DFT results

formula	space group	system	method	remark	result	expt.
HfWC (11$\bar{2}$0)	P3m1	4.6 Å thick film	DFT-PBEsol	-	work function Φ 3.6 eV	-
HfVO$_{4}$ (010)	Pc	9.9 Å thick film	DFT-PBE	-	EA 4.5 eV	-
PdPtBr$_{2}$Cl$_{2}$	-	free-standing 2D crystal	DFT (LDA)	doubtful: it includes the strain energy of another functional's geometry	heat of formation -0.5 eV/atom	-
AgHF2	R-3m	(10-10) surface, 5.6 Å film	SevenNet-l3i5 (machine-learned potential)	-	surface energy σ 0.3 J/m²	-
2H-SiC	P63mc	(10-10) surface, 10.7 Å film, hydrogen-capped	DFT-PBEsol	-	valence band maximum below the vacuum level 4.9 eV	-
β-brass (CuZn)	-	(110) face, 10.5 Å thick film	DFT-PBE	-	average nearest-neighbor distance 2.554 Å; film thickness (nucleus to nucleus) 8.603 Å; minimum interatomic distance 2.531 Å	-
GaInAsBi	P3m1	(11-20) surface, 8.7 Å film	DFT-PBEsol	-	EA 3.8 eV	-
TiO2-II	Pbcn	neutral He interstitial, 24-atom cell, O-rich	r2SCAN+rVV10	doubtful: it includes the strain energy of another functional's geometry	formation enthalpy 1.8 eV	-
CdBiO2Br	P21/m	-	hybrid DFT (HSE06)	-	calculated largest E$_{g}$ near the Fermi energy 3.700 eV; calculated occupied-unoccupied gap 3.700 eV	CdBiO2Br (alloy, I4/mmm): band gap 2.76 eV (nanostructure, diffuse reflectance)
cubic potassium tungsten bromide (K2WBr6)	No. 225	-	DFT-PBE	-	volume per atom 33 A^3/atom	-
NbWMoSi$_{6}$	Fmm2	neutral interstitial oxygen atom, supercell of 27 atoms	DFT-PBEsol	-	electronic density of states near the Fermi level (within about 0.4 eV) 0.241 states/eV per atom	-
ordered RuSbTe$_{0.5}$S$_{0.5}$	P2$_{1}$	-	DFT-PBE	-	volume per atom 21 A^3/atom	-